{"formula": "La3AlO", "sg": "Pm-3m", "case": "on the lattice of La3SnO", "xc": "AM05", "remark": "doubtful", "density of states within about 0.2 eV of the Fermi level [states/eV per atom]": 0.615}
{"formula": "TiPtCuAl", "sg": "F4̄3m", "case": "on the lattice of TiNiCuAl", "xc": "MS-B86bl", "density of states within about 0.2 eV of the Fermi level [states/eV per atom]": 0.337, "mean Fermi velocity [10⁵ m/s]": 2.682}
{"formula": "ZnZr₂Sn", "sg": "I4/mmm", "xc": "r²SCAN", "density of states within about 0.2 eV of the Fermi level [states/eV per atom]": 0.578, "mean Fermi velocity [10⁵ m/s]": 4.806, "Drude plasma energy (mean over directions) [eV]": 4.510, "Drude plasma energy (in the basal plane) [eV]": 4.888, "Drude plasma energy (along c) [eV]": 3.637, "resistivity times mean free path, ρλ (mean over directions) [10⁻¹⁶ Ω m²]": 13.10}
{"formula": "Hf₂ZrAlC₄", "sg": "Pmmm", "xc": "GGA-PBEsol", "density of states within about 0.2 eV of the Fermi level [states/eV per atom]": 0.387, "shear modulus (Hill average) [GPa]": 131.5, "Young's modulus (Hill average) [GPa]": 329.9, "Poisson's ratio (Hill average)": 0.254, "longitudinal speed of sound in a polycrystal [km/s]": 6.603, "transverse speed of sound in a polycrystal [km/s]": 3.792}
{"formula": "TaRh", "sg": "P2₁/m", "xc": "r²SCAN", "density of states within about 0.2 eV of the Fermi level [states/eV per atom]": 0.629, "mean Fermi velocity [10⁵ m/s]": 4.809, "Drude plasma energy (mean over directions) [eV]": 5.360, "resistivity times mean free path, ρλ (mean over directions) [10⁻¹⁶ Ω m²]": 9.635}
{"formula": "YGa", "sg": "Cmcm", "xc": "HSE", "density of states within about 0.2 eV of the Fermi level [states/eV per atom]": 0.584}
{"formula": "Zr₅TaAu₂", "sg": "P4̄m2", "xc": "BEEF-vdW", "density of states within about 0.2 eV of the Fermi level [states/eV per atom]": 0.942}
{"formula": "TiVCSi", "sg": "Pmm2", "xc": "vdW-DF2", "density of states within about 0.2 eV of the Fermi level [states/eV per atom]": 0.719}
{"formula": "HfSn₂", "sg": "Cmcm", "case": "-0.75% biaxial strain in the (001) plane", "xc": "AM05", "density of states within about 0.2 eV of the Fermi level [states/eV per atom]": 0.366, "energy relative to the unstrained cell [meV/atom]": 1.004, "mean in-plane stress, positive in tension [GPa]": -1.002}
{"formula": "TiCoAuGa", "sg": "I4̄m2", "case": "at 4 GPa", "xc": "r²SCAN", "density of states within about 0.2 eV of the Fermi level [states/eV per atom]": 0.368, "mean Fermi velocity [10⁵ m/s]": 2.971, "spin polarisation near the Fermi level [%]": -7.33, "largest spin moment on one atom [μB]": 1.449}
{"formula": "TiFeCoSi", "sg": "F-43m", "case": "+1.5% biaxial strain in the (001) plane", "xc": "LAK", "density of states within about 0.2 eV of the Fermi level [states/eV per atom]": 0.402, "mean Fermi velocity [10⁵ m/s]": 2.784, "spin polarisation near the Fermi level [%]": 96.64, "largest spin moment on one atom [μB]": 0.869, "energy relative to the unstrained cell [meV/atom]": 4.169, "mean in-plane stress, positive in tension [GPa]": 3.761}
{"formula": "TiNiC", "sg": "P6̄2m", "xc": "GGA-PBEsol", "density of states within about 0.2 eV of the Fermi level [states/eV per atom]": 0.403, "shear modulus (Hill average) [GPa]": 144.5, "Young's modulus (Hill average) [GPa]": 369.7, "elastic constant C11 [GPa]": 461.6, "elastic constant C12 [GPa]": 186.0, "elastic constant C13 [GPa]": 195.3}
{"formula": "SrNiZnAl₂", "sg": "I4mm", "case": "on the lattice of SrPtZnAl2", "xc": "r²SCAN-L", "density of states within about 0.2 eV of the Fermi level [states/eV per atom]": 0.619}
{"formula": "Ge₃Sn", "sg": "P3m1", "xc": "GGA-PBEsol", "density of states within about 0.2 eV of the Fermi level [states/eV per atom]": 0.203}
{"formula": "PdSnF₆", "sg": "R3̄", "xc": "GGA-PBEsol", "density of states within about 0.2 eV of the Fermi level [states/eV per atom]": 0.658}
{"formula": "V2B3", "sg": "Cmcm", "case": "+2% uniaxial strain along [100]", "xc": "HSE", "density of states within about 0.2 eV of the Fermi level [states/eV per atom]": 0.302, "energy relative to the unstrained cell [meV/atom]": 5.105, "uniaxial stress, positive in tension [GPa]": 9.982}
{"formula": "Ag5In", "sg": "C2/m", "xc": "HSE", "density of states within about 0.2 eV of the Fermi level [states/eV per atom]": 0.252}
{"formula": "Au3CuAg2", "sg": "C2/m", "case": "+3% uniaxial strain along [010]", "xc": "WC", "density of states within about 0.2 eV of the Fermi level [states/eV per atom]": 0.279}
{"formula": "Cs₂AuCdI", "sg": "P4/nmm", "case": "at 4 GPa", "xc": "r²SCAN", "remark": "doubtful", "density of states within about 0.2 eV of the Fermi level [states/eV per atom]": 0.192}
{"formula": "LaRuNiP₂", "sg": "I4̄m2", "xc": "r²SCAN", "density of states within about 0.2 eV of the Fermi level [states/eV per atom]": 0.781, "Drude plasma energy (mean over directions) [eV]": 2.955, "Drude plasma energy (in the basal plane) [eV]": 3.147, "Drude plasma energy (along c) [eV]": 2.528, "resistivity times mean free path, ρλ (mean over directions) [10⁻¹⁶ Ω m²]": 16.54, "resistivity times mean free path, ρλ (in the basal plane) [10⁻¹⁶ Ω m²]": 15.24}
{"formula": "TiPdPtGa", "sg": "F4̄3m", "xc": "HSE12s", "density of states within about 0.2 eV of the Fermi level [states/eV per atom]": 0.577, "mean Fermi velocity [10⁵ m/s]": 4.279}
{"formula": "Hf₂TaSe₃Te₃", "sg": "P3m1", "xc": "rVV10", "density of states within about 0.2 eV of the Fermi level [states/eV per atom]": 0.437, "shear modulus (Hill average) [GPa]": 21.18, "Young's modulus (Hill average) [GPa]": 52.42, "elastic constant C11 [GPa]": 87.19, "elastic constant C12 [GPa]": 19.15, "elastic constant C13 [GPa]": 14.05}
{"formula": "rock-salt TaC", "sg": "Fm3̄m", "case": "+0.8% biaxial strain in the (110) plane", "xc": "optB86b-vdW", "density of states within about 0.2 eV of the Fermi level [states/eV per atom]": 0.321, "mean Fermi velocity [10⁵ m/s]": 9.323, "Drude plasma energy (mean over directions) [eV]": 8.115, "resistivity times mean free path, ρλ (mean over directions) [10⁻¹⁶ Ω m²]": 7.100, "expt.": "unstrained TaC (Fm-3m): plasma energy 7.9 eV (fit to optical phase data)"}
{"formula": "CaAl₄", "sg": "I4/mmm", "xc": "GGA-PBEsol", "density of states within about 0.2 eV of the Fermi level [states/eV per atom]": 0.322, "Drude plasma energy (mean over directions) [eV]": 4.735, "Drude plasma energy (in the basal plane) [eV]": 5.290, "Drude plasma energy (along c) [eV]": 3.359, "resistivity times mean free path, ρλ (mean over directions) [10⁻¹⁶ Ω m²]": 16.96, "resistivity times mean free path, ρλ (in the basal plane) [10⁻¹⁶ Ω m²]": 14.21}